DFT results

tetragonal As2 La2 O2 Pd1 Ti1 (space group P4̄m2) | r2SCAN | mean Bader basin volume (La): 19.9 Å³ | mean Bader basin volume (Ti): 11.1 Å³ | mean Bader basin volume (Pd): 21.0 Å³ | mean Bader basin volume (As): 27.2 Å³ | mean Bader basin volume (O): 13.5 Å³
rhombohedral Ni1 Ru2 Y4 (space group R3̄m) | r2SCAN | resistivity times mean free path along worst axis: 25.8 ×10⁻¹⁶ Ω m²
monoclinic Ba1 Bi1 F7 Zn1 (space group P2₁/c) | r2SCAN | volume: 14.8 Å³/atom
BaMgSn2 (space group Pnma) | r2SCAN | resistivity times mean free path along worst axis: 284 ×10⁻¹⁶ Ω m²
monoclinic strontium yttrium tantalate (Sr₂YTaO₆) (space group C2/m) | HSE06 | calculated band gap: 5.35 eV [observed: Sr2YTaO6 (P21/c): band gap 4.7 eV (powder, diffuse reflectance)]
hexagonal Cl3 O6 Pr3 U1 (space group P6₃/m) | r²SCAN shifted to the HSE06 gap (remark: 4f levels left out) | onset of direct absorption at 1 per μm: 3.32 eV | calculated onset above band gap: 0.30 eV | onset of direct absorption at 10 per μm: 4.35 eV | direct absorption at 589 nm: 0.00 per μm | efficiency of an ideal solar cell 0.5 μm thick by direct absorption: 2.0 %
trigonal Mg1 O6 Pb1 Te1 (space group P3̄1c) | r2SCAN | calculated least direct gap with spin-orbit coupling: 0.86 eV
tetragonal Ni9 Sc2 Ti1 (space group P4/mmm) | r2SCAN | colour CIELAB (L*): 84 | colour CIELAB (a*): 2 | colour CIELAB (b*): 3 | colour CIELAB (C*): 3